Computed values

crystal & space group & system & theory & remark & result & experiment \\
\hline
Mn3Co2Ni7 & Pmmm & - & r2SCAN & - & DOS within ~0.4 eV of E_F 0.709 states/eV per atom; spin polarisation of the electronic states near the Fermi level -36.94 %; max. atomic spin moment m_s 3.483 μB & - \\
Cu3Bi & R-3m & - & PBEsol & - & DOS within ~0.4 eV of E_F 0.331 states/eV per atom; relative energy E_rel (reference: P63/mmc structure) -27.42 meV per atom & - \\
Ti4SrBa3O10 & I4/mmm, no. 139 & - & PBEsol+U & - & DOS within ~0.4 eV of E_F 0.367 states/eV per atom; spin polarisation of the electronic states near the Fermi level 3.31 %; max. atomic spin moment m_s 0.177 μB & - \\
NbScN2 & P-6m2, no. 187 & - & LDA & - & DOS within ~0.4 eV of E_F 0.204 states/eV per atom & - \\
BaFePtP2 & F222 & -4.5% uniaxial strain along [110] & PBEsol & - & DOS within ~0.4 eV of E_F 0.646 states/eV per atom; max. atomic spin moment m_s 0.000 μB; energy difference ΔE with respect to the unstrained lattice 6.320 meV per atom; uniaxial tensile stress (negative in compression) -4.675 GPa & - \\
Ti3TaC3 & Cmcm & +1.6% biaxial strain in the (010) plane, other dimensions held & PBEsol & - & DOS within ~0.4 eV of E_F 0.378 states/eV per atom; energy difference ΔE with respect to the unstrained lattice 10.35 meV per atom; average in-plane stress (σ_xx + σ_yy)/2 (tensile > 0) 8.721 GPa & - \\
inverse trirutile V2WO6 & - & +1.5% uniaxial deformation along [100] & PBEsol & - & DOS within ~0.4 eV of E_F 0.574 states/eV per atom; spin polarisation of the electronic states near the Fermi level 40.79 %; max. atomic spin moment m_s 1.212 μB; energy difference ΔE with respect to the unstrained lattice 1.119 meV per atom; uniaxial tensile stress (negative in compression) 2.346 GPa & unstrained V2WO6 (P42/mnm): ordered moment 0.9 μB (for V, neutron powder diffraction) \\
Pb4Rh2Mn & P4/mmm, no. 123 & - & r2SCAN+rVV10 & not the ground state & DOS within ~0.4 eV of E_F 0.587 states/eV per atom; max. atomic spin moment m_s 4.251 μB & - \\
Pd2Co6SiGe3 & P3m1, no. 156 & keeping the Co6Ni2SiGe3 lattice & LDA & - & DOS within ~0.4 eV of E_F 0.864 states/eV per atom & - \\
Pb2AgCu3Te6 & P1, no. 1 & uniaxial strain ∥ [001]: +3%, transverse dimensions constant & LDA & - & DOS within ~0.4 eV of E_F 0.567 states/eV per atom & - \\
Pt10TiTa & Pmmm, no. 47 & - & r2SCAN & - & DOS within ~0.4 eV of E_F 0.711 states/eV per atom & - \\
Pt5Ir2Ge3Si5 & R3m, no. 160 & - & PBEsol & - & DOS within ~0.4 eV of E_F 0.469 states/eV per atom & - \\